First-principles data

According to DFT (r2SCAN), Nb2Ta3 (space group I4/mmm) has a V/N of 18.0 Å^3/atom.
At the MACE-MPA-0 (machine-learned potential) level, Zn2Sc2O5 (space group P63/mmc) (-1.5% biaxial strain in the (11-20) plane) shows a V/N of 12.4 Å^3/atom.
At the MACE-MPA-0 (machine-learned potential) level, Ba2FeSnO6 (space group P4/mmm) shows a V/N of 13.9 Å^3/atom.
At the BLYP level, KLaTi2O6 (space group I-42m) shows a V/N of 12.6 Å^3/atom.
According to MACE-MPA-0 (machine-learned potential), Sn4SeTe3 (space group P4/mmm) has a V/N of 31.5 Å^3/atom.
Measurements on Cu3Sn (Cmcm) find a volume of 14.29 Å³/atom (293 K, diffraction). According to DFT-PBE, γ-Cu3Sn (space group Fm-3m) has a V/N of 14.7 Å^3/atom.
When Au2Bi (Fd-3m) is measured, the volume is 20.87 Å³/atom (diffraction). According to revPBE, Au2Bi (space group Fd-3m) has a V/N of 22.6 Å^3/atom.
At the PET-OMat-S (machine-learned potential) level, PtAl (space group P3m1) shows a V/N of 15.5 Å^3/atom.
In the lab, FeAl (Pm-3m) shows a volume of 12.32 Å³/atom (diffraction). According to DFT-PBEsol, B2 FeAl has a V/N of 11.6 Å^3/atom.
According to PET-MAD-S 1.6 (machine-learned potential), ZrTa4C5 (space group C2/m) (+1.6% biaxial strain in the (001) plane) has a V/N of 11.7 Å^3/atom.
At the PET-OMat-S (machine-learned potential) level, Re2MoO9 (space group I4/mmm) (I4/mmm order with 56% unlike pairs) shows a V/N of 13.7 Å^3/atom.
As measured, La2CoO4 (Cmce) has a volume of 13.50 Å³/atom (diffraction). According to MACE-MPA-0 (machine-learned potential), tetragonal La2CoO4 (space group I4/mmm) has a V/N of 13.8 Å^3/atom.
At the DFT-PBEsol level, ZrGe (space group Cmcm) shows a V/N of 20.8 Å^3/atom.
At the PET-OMAD-S (machine-learned potential) level, Zn4Se3Te (space group Cm) (+3% uniaxial strain along [010]) shows a V/N of 24.0 Å^3/atom.
According to rVV10, NbMoSe4 (space group P-6m2) has a V/N of 21.9 Å^3/atom.
At the DFT-PBEsol level, TaNb2WO8 (space group P-1) (-2% uniaxial strain along [010]) shows a V/N of 11.4 Å^3/atom.
According to DFT-PBEsol, Cd2HfGeO6 (space group R3) (at 4 GPa) has a V/N of 11.2 Å^3/atom.
In the lab, HgTe (F-43m) shows a volume of 34.01 Å³/atom (diffraction). According to DFT-PBEsol, wurtzite HgTe has a V/N of 34.6 Å^3/atom.
Experiment gives unstrained CdTe (F-43m) a volume of 34.01 Å³/atom (diffraction). At the PET-OMAD-S (machine-learned potential) level, zinc-blende CdTe (space group F-43m) (+2.4% uniaxial strain along [111]) shows a V/N of 34.6 Å^3/atom.
Experimentally, unstrained GeO2 (P42/mnm) has a volume of 9.20 Å³/atom (diffraction). At the MACE-MPA-0 (machine-learned potential) level, rutile GeO2 (space group P42/mnm) (+2% biaxial strain in the (100) plane) shows a V/N of 9.9 Å^3/atom.
At the DFT-PBE level, Zn3Cd (space group I4/mmm) shows a V/N of 17.3 Å^3/atom.
According to DFT-PBE, In2GaAl3N6 (space group P31c) has a V/N of 12.5 Å^3/atom.
At the MACE-MPA-0 (machine-learned potential) level, Fe2Co3Pt3 (space group P-4m2) (+1.2% uniaxial strain along [001]) shows a V/N of 13.3 Å^3/atom.
At the PET-OMat-S (machine-learned potential) level, BaTi2Sb2S (space group P4/mmm) (-0.8% uniaxial strain along [001]) shows a V/N of 24.6 Å^3/atom.